Computed values

clinopyroxene magnesium metagermanate in C2/c, no. 15, substitutional S on the O site (S_{O}) (site 2 of 3), sublattice concentration 1/24; HSE06; theoretical widest DOS gap near the Fermi level EF: 3.687 eV; theoretical gap between the highest occupied and lowest unoccupied levels: 3.687 eV; vs measured: undoped MgGeO3 (Pbca): optical gap = 5.68 eV (polycrystal, 295 K, diffuse reflectance)
V4PdS8 (vanadium palladium sulfide) in I-4m2, no. 119, neutral interstitial O atom (O_{i}), 26 atoms/cell; HSE06; electronic density of states near the Fermi level (within about 0.4 eV): 0.174 states/eV per atom; spin polarization P close to the Fermi level: 52.82 %; total spin moment per cell: 8.272 Bohr magnetons; highest spin magnetic moment among all atomic sites: 1.582 Bohr magnetons
Ga1 P1 S1 Se3 in P1, no. 1, substitutional Te on the S site (Te_{S}), sublattice concentration 1/6; PBEsol; ΔE_sub: 0.81 eV
Pb4 S1 Se2 Te1 in R3m, no. 160; optPBE-vdW; theoretical electronic band gap: 0.55 eV